Computed values

crystal; symmetry; case; observed; theory; remark; result
monoclinic NiTeO4; P21/c; (11-1) slab; -; the study of adsorption in HSE06 (starting from r²SCAN's structures); -; ΔE_ads(NH3) at the HSE06 level -1.73 eV
tetragonal MnAu8; I4/mmm; -; -; DFT-r2SCAN; -; "shear elastic modulus 17 GPa; tensile modulus 49 GPa"
orthorhombic NbGaGe; Cmcm; (131) slab; -; r²SCAN+rVV10; -; specific surface energy 1.7 J/m2
hexagonal Ta2MoS6; P63/m; -; -; r²SCAN+rVV10; -; bulk modulus B 54 GPa
garnet-type La3Lu2Ga3O12; -; -; -; an optimally tuned hybrid (PBE-based, with a spin-orbit correction); -; calculated E_g,dir − E_g,fund (OT hybrid functional) 0.00 eV
HoFe4Al8; I4/mmm; -; -; DFT-r2SCAN; 4f moments left out; "maximum magnetic moment on an individual atom 1.99 μ_B; μ_0M_s 0.43 T; magnitude of the spin polarisation P at the Fermi energy 45 %; energy gain of the FM state over the most stable alternative spin configuration 4 meV per magnetic atom"
clinopyroxene SrMnGe2O6; -; -; -; r²SCAN+U+rVV10; -; "maximum magnetic moment on an individual atom 4.23 μ_B; μ_0M_s 0.00 T; energy gain of the FM state over the most stable alternative spin configuration -5 meV per magnetic atom"
orthorhombic perovskite samarium scandate; -; -; SmScO3 (Pnma): optical gap 5.55 eV (from extrapolating the direct absorption edge, at an unstated temperature, by spectroscopic ellipsometry, on a film); DFT-HSE06; 4f levels left out; calculated min. direct gap 6.23 eV
triclinic Ba2FeZr3F20; P1; -; -; DFT-r2SCAN; the magnetic order is undecided; "maximum magnetic moment on an individual atom 3.06 μ_B; μ_0M_s 0.11 T; energy gain of the FM state over the most stable alternative spin configuration 0.0 meV per magnetic atom"
hexagonal Ti2InN; P63/mmc; -; -; DFT (LDA); -; "shear elastic modulus 93 GPa; tensile modulus 234 GPa"
BaPd5As3; Cmcm; -; -; DFT-r2SCAN; -; net magnetic moment μ 0.0 μB/atom
monoclinic Sc2Zr; C2/m; (100) slab; -; DFT-r2SCAN; -; r2SCAN molecular adsorption energy of H2 -0.20 eV
orthorhombic Rh16HfW7O48; Fmmm; (100) slab; -; DFT-r2SCAN; -; specific surface energy 1.3 J/m2
tetragonal Sr8Pd23HfO32; I-4m2; -; -; DFT-HSE06; -; calculated bandgap energy 0.0 eV
ZrIrZn; Cmcm; -; -; DFT-r2SCAN; -; "mass per unit volume 11.32 g/cm^3; signed distance to the hull of all other phases (positive above) -118 meV per atom; E_coh per atom 5.56 eV per atom; density of states at the Fermi energy 0.36 per eV per atom"
Hf5TaN3; C2/m; -; -; DFT-r2SCAN; -; V/N 15 A^3/atom
RhP3; Im-3; no spin; -; DFT-r2SCAN; -; V/N 16 A^3/atom
tetragonal CaZr3N4; I4/mmm; (001) slab; -; r²SCAN+rVV10; -; specific surface energy 1.6 J/m2
TaPd5Au2; I4/mmm; interstitial Si; -; DFT-r2SCAN; -; "binding energy of a single interstitial Si atom -1.01 eV; partial atomic volume of a single added Si atom 23.1 Å³; Δμ_tot of the cell upon incorporation of a single Si atom 0.00 μ_B"
orthorhombic BaCu2Se2; -; -; -; DFT-r2SCAN; -; "shear elastic modulus 31 GPa; tensile modulus 79 GPa"
tetragonal BaLaTi2O6; P4/mmm; -; -; DFT-r2SCAN; -; "mass per unit volume 6.24 g/cm^3; signed distance to the hull of all other phases (positive above) -12 meV per atom; E_coh per atom 6.74 eV per atom; density of states at the Fermi energy 0.28 per eV per atom"
tetragonal Zr2ZnIn3; I41md; (116) slab; -; DFT-r2SCAN; on the first side of (116), with the saddle 0.18 eV below the gas; energy barrier for dissociating gaseous NH3 on the surface (r²SCAN) 0.00 eV
Ta5W3; P4/mmm; (102) surface; -; DFT-r2SCAN; -; work function Φ 4.1 eV
spinel disodium tungstate; -; -; -; DFT-HSE06; -; calculated min. direct gap 6.76 eV